Computed values

With TM, we obtain for orthorhombic TiZn in Cmmm an enthalpy of formation of -0.2 eV per atom.
Calculations on tetragonal Rb2CdGeSe4 in I-42m with HSE06 yield a calculated smallest direct gap of 2.986 eV.
Calculations on Ta2NbTiS8 in Pmm2 with rVV10 yield a cell volume per atom of 20 Å³ per atom.
Calculations on tetragonal Sr4Ir4CdInSi2 in I4mm with AM05 yield a DOS near E_F (about ±0.4 eV) of 0.412 states/eV per atom.
With PBEsol, we obtain for tetragonal Al3P2As in I-4m2 a B_0 of 82 GPa.
With r2SCAN, we obtain for orthorhombic magnesium orthovanadate (Mg3V2O8) in Cmce a distance from Mg to its farthest first-shell neighbor of 2.144 Å.
Experimentally, unstrained Ag2CdSiS4 (Pmn21) has a band gap of 2.56 eV (powder, diffuse reflectance). With HSE06, we obtain for Ag2CdSiS4 in Pmn21 (+1.6% biaxial strain in the (010) plane, other dimensions held) a calculated smallest direct gap of 2.127 eV, a strain-induced change in total energy of 4.469 meV atom⁻¹ and a mean in-plane normal stress in the tension-positive convention of 1.929 GPa.
Calculations on rhombohedral Ga4AlN5 in R3m with HSE06 yield a m_e* of 0.21 m0.
Calculations on VTlF3 in Pm-3m with PBEsol yield a cell volume per atom of 14 Å³ per atom.
Calculations on orthorhombic WCoCu in Imm2 with HISS yield a DOS near E_F (about ±0.2 eV) of 0.382 states/eV per atom and an average Fermi velocity of 6.024 10⁵ m/s.
Calculations on tetragonal HfZrZnIn in I4/mmm with OFR2 yield a DOS near E_F (about ±0.4 eV) of 0.771 states/eV per atom.
With MACE-MPA-0 (machine-learned potential), we obtain for tetragonal SrAlN in P4/nmm a single-crystal elastic constant C44 of 36.63 GPa, a Poisson's ratio (Voigt–Reuss–Hill average) of 0.248, a speed of sound (longitudinal, polycrystalline) of 5.431 km/s, a shear sound speed (polycrystalline) of 3.142 km/s and a θ_D^el of 390.1 K.
With PBEsol, we obtain for Mg2SnSiN4 in I-42m a m_e* of 0.23 m0.
With r2SCAN, we obtain for TaSi3C4 in R3m (remark: without LO-TO splitting) a highest phonon wavenumber at q = 0 (without LO–TO splitting) of 844 cm⁻¹.
Calculations on monoclinic Sr4Zn2SbAsBi2 in Cm with PBEsol yield a B_0 of 33 GPa.
Calculations on HfTaIn4 in P4/mmm with MS2 yield a DOS near E_F (about ±0.2 eV) of 0.458 states/eV per atom.
With r2SCAN+D3(BJ)-ATM, we obtain for tetragonal Sc3Cu2Zn in P4/mmm (uniaxial [110] strain of -1%) a cell volume per atom of 17 Å³ per atom.
With PET-OMat-S (machine-learned potential), we obtain for Al5P4As in I-4 a minimum optical phonon frequency ω_min at the Γ point (imaginary modes negative) of 136.9 cm⁻¹, an isotropic average of the lattice thermal conductivity tensor at 300 K of 39.25 W/m-K, a κ_L perpendicular to c at 300 K of 39.60 W/m-K, a κ_ph ∥ c at 300 K of 38.55 W/m-K and an isotropic average of the lattice thermal conductivity tensor at 300 K in the absence of isotopic disorder of 39.25 W/m-K.
With HSE06, we obtain for orthorhombic Hf3TiIn in Imm2 (+3% [100] uniaxial strain, lateral dimensions fixed) a calculated bandgap of 0.0 eV.
Calculations on monoclinic Li3Au3H4F2 in Cm with HSE06 yield a cell volume per atom of 12 Å³ per atom.
Calculations on monoclinic Lu4Te5S in Pm with PET-MAD-S 1.6 (machine-learned potential) yield a G_Hill of 20.76 GPa, a Young's modulus (Voigt–Reuss–Hill average) of 51.99 GPa, a highest phonon frequency at q = 0 for the cell used in the calculation of 253.0 cm⁻¹, an energy relative to the composition-weighted average of Lu2Te3 and Lu2S3 in their P21/m forms of 6.947 meV atom⁻¹, a Poisson's ratio (Voigt–Reuss–Hill average) of 0.252 and a speed of sound (longitudinal, polycrystalline) of 2.966 km/s.
With HISS, we obtain for tetragonal ScPd5Al4 in P4/mmm a calculated bandgap of 0.0 eV.
Calculations on trigonal Al2TaC3 in P-3m1 (-2% equibiaxial strain in (10-10)) with MACE-MPA-0 (machine-learned potential) yield a strain-induced change in total energy of 10.34 meV atom⁻¹ and a mean in-plane normal stress in the tension-positive convention of -8.234 GPa.
Calculations on hexagonal PtZn2Ga in P6_3/mmc with r2SCAN yield a DOS near E_F (about ±0.2 eV) of 0.210 states/eV per atom.